Simulation summary

crystal  symmetry  system  method  remark  result  experiment
Ti2TaSb  No. 123  -  PET-OMAD-S (machine-learned potential)  -  compression modulus 129 GPa  -
Li2AcBS4  No. 121  -  DFT-r2SCAN  -  hole effective mass m_h* harmonically averaged over directions 0.790 mₑ  -
BiCuO2  No. 194  -  SevenNet-l3i5+D3(BJ) (machine-learned potential)  -  compression modulus 105 GPa  -
Ga3AlAs3Bi  No. 160  -  PET-MAD-S 1.6 (machine-learned potential)  -  Hill-averaged shear modulus G_H 34.76 GPa; isotropic Young's modulus in the Voigt–Reuss–Hill (VRH) scheme 86.84 GPa; elastic modulus C11 107.6 GPa; elastic modulus C12 35.04 GPa; elastic modulus C13 28.56 GPa; elastic modulus C33 119.9 GPa  -
NaLi3Be2Te4  No. 8  -  DFT-PBEsol  -  heat of formation -0.7 eV atom⁻¹  -
HfRuGa5  No. 123  -  DFT-PBEsol  without LO-TO splitting  highest Γ-point phonon frequency 278 1/cm  -
ordered Sn0.875Si0.125  No. 160  -  DFT-r2SCAN  -  volume per atom 33 Å³ per atom  -
GeO2  Pna21  -  optB88-vdW  -  theoretical E_gap 3.7 eV  GeO2 (rutile, P42/mnm): band gap = 4.68 eV
Cs2Ag2HfSeS3  No. 1  -  DFT-r2SCAN  -  electron effective mass 0.37 mₑ  -
CaSr2Sb2  No. 164  -  DFT-PBEsol  -  volume per atom 35 Å³ per atom  -
CsAg2Cl2I  No. 11  -  DFT-HSE06  -  compression modulus 7 GPa  -
CaPt6B2  P6/mmm  -  SevenNet-0 (machine-learned potential)  -  Hill-averaged shear modulus G_H 23.94 GPa; isotropic Young's modulus in the Voigt–Reuss–Hill (VRH) scheme 68.38 GPa; elastic modulus C11 219.1 GPa; elastic modulus C12 128.9 GPa; elastic modulus C13 108.3 GPa; elastic modulus C33 306.6 GPa  -
BaLu2ZnSe5  No. 140  -  DFT-HSE06  -  density 7.088 g/cm^3; mean nearest-neighbour (NN) spacing 2.683 Å; a-axis length 7.945 Å; c 14.07 Å; avg. NN distance at the Lu site (8 neighbors) 2.968 Å  -
Au2InGaO4  P-6m2  -  DFT-PBEsol  -  volume per atom 13 Å³ per atom  -
titanium trisulfide  No. 63  (010) biaxial strain, ε = +0.75%  r²SCAN+D3(BJ)  -  lowest optical phonon frequency at Γ (imaginary shown as negative) 72.10 1/cm  -
V2Pb  No. 139  -  r²SCAN+SOC  -  volume per atom 16 Å³ per atom  -
In4AlP4Sb  Imm2  +0.75% uniaxial strain along [010]  r²SCAN+rVV10  -  theoretical E_gap 0.7 eV  -
SrHOBr  No. 186  -  DFT-r2SCAN  -  volume per atom 20 Å³ per atom  -
scheelite strontium tungstate  -  -  rev-vdW-DF2  -  theoretical E_gap 4.5 eV  -
phosphorus  No. 38  (001) biaxial strain, ε = -1%  revPBE0  -  theoretical E_gap 2.2 eV  unstrained P (black phosphorus (orthorhombic), Cmce): band gap = 0.33 eV (4.4 K, scanning tunneling spectroscopy)
C40 chromium disilicide  No. 180  (0001) biaxial strain, ε = -0.5%  DFT-PBEsol  -  elastic strain energy 0.823 meV atom⁻¹; ⟨σ_∥⟩ (tension positive) -2.309 GPa  -
Fe2Co2Al  No. 166  -  PET-OMat-S (machine-learned potential)  -  compression modulus 166 GPa  -
B2PAs  I-42d  -1.5% uniaxial strain along [110]  r²SCAN+D3(BJ)  -  volume per atom 12 Å³ per atom  -
In2GaAl2N5  R3m  +2% uniaxial strain along [1-100]  DFT (LDA)  -  theoretical E_gap 0.8 eV  -